{"formula": "orthorhombic C4 Nb3 Sc1", "sg": "Cmmm", "xc": "r2SCAN", "E_f [eV atom⁻¹]": -0.73}
{"formula": "tetragonal Fe11 Ir5", "sg": "P4/mmm", "case": "double counting: fixed, kelvin: 600", "xc": "r²SCAN+DMFT at 600 K with a fixed double counting", "magnetic-ion character at the poorer band edge in DMFT, set to 0 if gapless or if a wide band determines the gap [%]": 0.00}
{"formula": "tetragonal Al7 Cu1 Sr2", "sg": "P-4m2", "case": "B(i)", "xc": "r2SCAN", "remark": "with the framework broken", "B binding energy (one added atom) [eV]": -1.01}
{"formula": "Ta3Fe8Ga", "sg": "P3m1", "xc": "r2SCAN", "density [g/cm^3]": 11.11, "formation energy with respect to competing phases [meV/atom]": 60, "cohesive energy of the solid [eV atom⁻¹]": 5.40, "DOS(EF) [per eV per atom]": 0.56}
{"formula": "Sc7IrMo12O48", "sg": "P1", "xc": "r2SCAN", "density [g/cm^3]": 3.30, "formation energy with respect to competing phases [meV/atom]": 7, "cohesive energy of the solid [eV atom⁻¹]": 6.06}
{"formula": "tetragonal Ag2 Mg1 Sn1 Te4", "sg": "I-42m", "xc": "HSE06", "calculated electronic band gap [eV]": 0.84}
{"formula": "tetragonal calcium imide", "sg": "I4mm", "xc": "derived from HSE06, and from the study of self-trapping (r²SCAN, with the carrier's self-interaction removed)", "calculated band gap Eg less the depth of the STH state [eV]": 2.73}
{"formula": "trigonal Ba24 O72 Pt3 Sn1 Ti20", "sg": "P3m1", "xc": "r2SCAN", "V/N [Å³/atom]": 13.4}
{"formula": "tetragonal Cu1 In3 P2 Te2", "sg": "P-4m2", "xc": "r²SCAN+rVV10", "bulk modulus K [GPa]": 61}
{"formula": "monoclinic Cu2 Ga2 Se1 Te3", "sg": "C2", "case": "(20-1) face", "xc": "r2SCAN", "E_surf [J/m²]": 0.43}
{"formula": "CaRh", "sg": "Cmcm", "xc": "r2SCAN", "remark": "the magnetic order is undecided", "maximum local magnetic moment [μB]": 0.29, "magnetisation μ0M [T]": 0.00, "spin polarization ratio at the Fermi energy (absolute value) [%]": 0.00, "energetic preference for ferromagnetism over the lowest-lying alternative ordering [meV per magnetic atom]": -4}
{"formula": "monoclinic C6 F12 Te2", "sg": "P21/c", "case": "(101) face", "xc": "r²SCAN+rVV10", "E_surf [J/m²]": 0.14}
{"formula": "sulvanite copper tantalum sulfide", "case": "(100) face", "xc": "r2SCAN", "remark": "may be polar", "E_surf [J/m²]": 0.71}
{"formula": "orthorhombic Cu1 N1 Ti2", "sg": "Cmcm", "xc": "r2SCAN", "calculated electronic band gap [eV]": 0.00}
{"formula": "tetragonal Pb1 Te3", "sg": "P4/mmm", "case": "N(i)", "xc": "r²SCAN+rVV10", "N binding energy (one added atom) [eV]": -2.17, "excess volume of the cell with one added N atom over the pristine cell [Å³]": 76.5, "change in total magnetic moment of the cell on adding one N atom [μB]": 0.00}
{"formula": "tetragonal Si18 Ta2 W7", "sg": "P42/mmc", "case": "without spin polarization", "xc": "r2SCAN", "E_f [eV atom⁻¹]": -0.33}
{"formula": "rhombohedral Ba3 O9 Sc4", "sg": "R-3m", "xc": "an estimate of Ce³⁺'s light (r²SCAN+U ΔSCF and a learned potential's force constants)", "predicted Stokes shift ΔS of the Ce³⁺ activator [eV]": 0.45, "predicted full width at half maximum of each of the two Ce³⁺ emission sub-bands at 300 K [meV]": 278}
{"formula": "triclinic Pb2 Te5", "sg": "P1", "xc": "HSE06", "calculated electronic band gap [eV]": 0.23}
{"formula": "monoclinic Bi4 Pb7 Se13", "sg": "C2/m", "case": "V(Se)^{0}, Se-rich chemical potentials", "xc": "r2SCAN", "formation energy E_f [eV]": 1.96}
{"formula": "BaSi4O9", "sg": "P321", "case": "interstitial Si", "xc": "r²SCAN, against HSE06's band edges", "EC − ED [eV]": 2.47, "min(ET − EV, EC − ET) for the deepest defect level [eV]": 2.68}
{"formula": "HfZnAl", "sg": "Imma", "case": "(112) surface", "xc": "r2SCAN", "E_vac − EF [eV]": 4.26}
{"formula": "Ba3BiRu2O9", "sg": "C2/c", "case": "(001) surface", "xc": "r2SCAN", "E_surf [J/m²]": 0.61}
{"formula": "Ba2O(SeO4)", "sg": "P21/c", "xc": "G0W0@r²SCAN", "calculated fundamental band gap from G₀W₀ [eV]": 4.41}
{"formula": "Mg2ZnAs2", "sg": "P3m1", "xc": "r²SCAN+rVV10, without spin-orbit coupling, averaged at 300 K, over all directions", "direction-averaged hole mass [m0]": 0.42}
{"formula": "orthorhombic C2 Ta2 Zr1", "sg": "Immm", "xc": "r2SCAN", "density [g/cm^3]": 11.36, "formation energy with respect to competing phases [meV/atom]": 50, "cohesive energy of the solid [eV atom⁻¹]": 8.14, "DOS(EF) [per eV per atom]": 0.29}
{"formula": "orthorhombic magnesium germanium nitride", "sg": "Pna21", "xc": "r²SCANh", "V/N [Å³/atom]": 11.6}
{"formula": "tetragonal In2 P4 Sn1 Zn1", "sg": "I-42m", "xc": "derived from HSE06, and from the study of doping limits (r²SCAN, against HSE06's band edges)", "width of the Fermi-level window between the doping limits [eV]": 0.91}
{"formula": "hcp scandium", "xc": "r2SCAN", "density [g/cm^3]": 2.99, "cohesive energy of the solid [eV atom⁻¹]": 4.03, "DOS(EF) [per eV per atom]": 0.84, "experiment": "density 2.99 g/cm³ (hex), cohesive energy 376 kJ/mol (sublimation enthalpy)"}
{"formula": "triclinic Cd1 Ge2 O5", "sg": "P-1", "xc": "r2SCAN", "E_f [eV atom⁻¹]": -1.69}
{"formula": "Co3Te8", "sg": "R-3", "case": "(10-10) surface", "xc": "r2SCAN", "E_surf [J/m²]": 0.32}
{"formula": "Hf2TaMn3", "sg": "P4/mmm", "xc": "r2SCAN", "remark": "the magnetic order is undecided", "net magnetic moment μ [μB per atom]": 0.34}
{"formula": "trigonal In2 Pt2 Zn1", "sg": "P-3m1", "xc": "r2SCAN", "E_f [eV atom⁻¹]": -0.59}